Computed values

According to GGA-PBEsol, KH2PO3S (Cm) (+2% biaxial strain in the (100) plane) (remark: doubtful) has a harmonic mean of the directional hole effective masses of 7.454 m_0. According to GGA-PBE, hcp gold has a ρ of 18.19 g/cm³, a mean distance to the closest neighbouring atom of 2.910 angstrom, a length of lattice vector a of 2.910 angstrom, a lattice constant c of 4.904 angstrom and an average nearest-neighbor distance at the 12-coordinate Au site of 2.941 angstrom. As measured, Au (P63/mmc) has a = 2.9, c = 4.88 Å (diffraction). As measured, Au (fc cubic, Fm-3m) has a density of 19.3 g/cm³ (293 K). At the r²SCAN level, TiTaAl6 (Cmmm) (+1.5% biaxial strain in the (010) plane) shows a DOS near EF (about ±0.2 eV) of 0.297 states/eV per atom, an energy difference ΔE with respect to the unstrained lattice of 6.635 meV/atom and an average in-plane stress (σxx + σyy)/2 (tensile > 0) of 4.412 GPa. According to GGA-PBE, Mg3ZnO4 (C2/m) has an E_form of -2.37 eV/atom. According to PBE+D3(BJ), CuBi2 (I4/mmm) (with the lattice vectors of CuIn2) has a lowest ω_opt(Γ) (< 0 if imaginary) of 16.33 cm-1. At the GGA-PBE level, Mo4Te3 (R-3m) ((0001) plane strained biaxially by -0.8%) shows a V/N of 19.8 Å³ per atom. At the GGA-PBE level, rock-salt zirconium nitride shows a density of states at the Fermi level of 0.340 states/eV per atom, an average Fermi velocity of 10.10 10⁵ m/s, a GH of 150.8 GPa, a Hill Young's modulus EH of 376.7 GPa, a C11 of 533.9 GPa and a C12 of 108.4 GPa. Experiment gives it a shear modulus of 157 GPa (cubic rocksalt), a Young's modulus of 500 GPa (cubic), a C11 of 471 GPa (295 K, neutron scattering) and a C12 of 88 GPa (295 K, neutron scattering). According to GGA-PBEsol, MnPdF4 (Cmmm) (ferromagnetic (001) sheets with alternating magnetization) has a ρ of 4.998 g/cm³ and a mean distance to the closest neighbouring atom of 1.953 angstrom. According to PW91, V3Te4 (C2/m) has a DOS near EF (about ±0.2 eV) of 0.716 states/eV per atom, a degree of spin polarisation around EF of 15.59 % and a maximum local spin moment of 1.633 μB. According to PET-OMAD-S (machine-learned potential), TaW3N4 (Amm2) (-1% biaxial strain in the (001) plane) has a V/N of 10.1 Å³ per atom. According to GGA-PBEsol, SrTiN2 (P4/nmm) (at 5 GPa) has a computed minimum direct energy gap of 0.650 eV. Measurements on SrTiN2 (P4/nmm) at ambient pressure find a band gap of 1.63 eV (polycrystal, optical absorption edge). According to GGA-PBE, an atomically thin sheet of CrPSe4 has a maximum local spin moment of 2.704 μB. At the r2SCAN+rVV10 level, VNb2CN2 (P3m1) shows a DOS near EF (about ±0.2 eV) of 0.542 states/eV per atom. According to PBE+D3(BJ), SnCuO2 (P4mm) (remark: without LO-TO splitting) has a top zone-centre optical mode of 531 cm-1. According to PET-OMat-S (machine-learned potential), W4Cr2CN (P-3m1) has an E_form of 0.24 eV/atom. At the GGA-PBE level, CsPbBr2I (Pmmm) shows a me* of 0.55 m_0.